Computed values

Ba3SnTi2O9 in P-3m1; r²SCAN (remark: doubtful); hole effective mass mh* harmonically averaged over directions 1.151 mₑ
A15 niobium-tin in #223, +2% uniaxial strain parallel to [111]; MACE-MPA-0 (machine-learned potential) (remark: without LO-TO splitting); top zone-centre optical mode 143 cm^-1
γ-copper(I) iodide in #216, under an applied pressure of 1 GPa; GW (G₀W₀@PBE); calculated min. direct gap 2.207 eV [observed: CuI (F-43m) at ambient pressure: band gap = 3.0 eV]
orthorhombic CoAu5 in #65; vdW-DF-cx (remark: not the ground state; doubtful: it includes the strain energy of another functional's geometry); formation energy from the elements 0.19 eV atom⁻¹
rhombohedral Cu2SnCl6 in #146; GGA-PBEsol; electron effective mass 0.42 mₑ
tetragonal HfIr2Ga in #139; MS1; formation energy from the elements -0.83 eV atom⁻¹
monoclinic Th3Te3H3IBr2 in #8; rVV10; frequency of the lowest Γ-point optical mode (negative values denote imaginary frequencies) 54.23 cm^-1
hexagonal Sc3Cu4Si2 in #189; r²SCAN; atomic volume 15.4 A^3/atom
rhombohedral Fe5Co3 in #155; r²SCAN; frequency of the lowest Γ-point optical mode (negative values denote imaginary frequencies) 140.5 cm^-1
Ti2Pt2NiCuAl2 in P-4m2, -3% uniaxial strain along [001]; GGA-PBEsol; lattice constant a 4.353 angstrom; c 5.873 angstrom; density 9.881 g/cm3; mean distance to the closest neighbouring atom 2.616 angstrom; shortest Ni–neighbor distance in the first coordination shell 2.607 angstrom; distance from Ni to its farthest first-shell neighbor 2.626 angstrom
orthorhombic SrMgIn4Pd2 in #71; GGA-PBEsol; frequency of the lowest Γ-point optical mode (negative values denote imaginary frequencies) 66.13 cm^-1
trigonal Ta5W in #164, under an applied pressure of 4 GPa; r²SCAN; ΔV/V0 -1.757 %
triclinic As2OS2 in #1; HSE06+D3(BJ); K0 21 GPa
monoclinic IrSiS in #14; r²SCAN; frequency of the lowest Γ-point optical mode (negative values denote imaginary frequencies) 118.6 cm^-1; average lattice thermal conductivity at room temperature 30.22 W/m·K; orientation-averaged phonon thermal conductivity at room temperature for isotopically pure material 30.58 W/m·K
CaTlInCl4 in Cm; optPBE-vdW; atomic volume 30.2 A^3/atom
3R-niobium disulfide in #160, +1.5% shear, axes [11-20] and [0001]; r2SCAN+D3(BJ)-ATM; calculated band gap 0.00 eV [observed: unstrained NbS2 (P63/mmc): band gap = 0 eV (a metal, no gap)]
rhombohedral La4Hf in #166, under an applied pressure of 2 GPa; HISS; calculated band gap 0.00 eV
rhombohedral AuCuF6 in #148, +3% shear, axes [0001] and [11-20]; r2SCAN+SOC (remark: doubtful: the gap is so narrow that the bands may be crossed or inverted); calculated min. direct gap 0.359 eV
rhombohedral Mg2STe in #160, +1.5% shear, axes [1-100] and [0001]; r²SCAN; frequency of the lowest Γ-point optical mode (negative values denote imaginary frequencies) 30.68 cm^-1; average high-frequency dielectric constant 4.496; polarization-averaged long-wavelength refractive index 2.120
tetragonal Hg2SnSiAs4 in #82, biaxial ε∥ = +2%, (001) plane; PET-MAD-S 1.6 (machine-learned potential); strain energy Es 5.053 meV/atom; average in-plane stress (tensile positive) 1.502 GPa
tetragonal ScInAl2N4 in #82; PET-OMAD-S (machine-learned potential); K0 164 GPa
cubic W3Ir in #223, using the Cr3Ir cell parameters; HSE; electronic DOS in a window of about ±0.2 eV centered on the Fermi energy 0.593 states/eV per atom
CsNa2P in R-3m; PET-MAD-S 1.6 (machine-learned potential); elastic tensor component C44 4.37 GPa; Poisson's ratio from the Hill-averaged bulk and shear moduli 0.229; longitudinal sound velocity vl (polycrystalline) 3.238 km/s; polycrystalline transverse sound velocity 1.921 km/s; elastic Debye temperature θD 198.9 K
Sr4GeS5 in I4, at 4 GPa; GGA-PBEsol; frequency of the lowest Γ-point optical mode (negative values denote imaginary frequencies) 73.57 cm^-1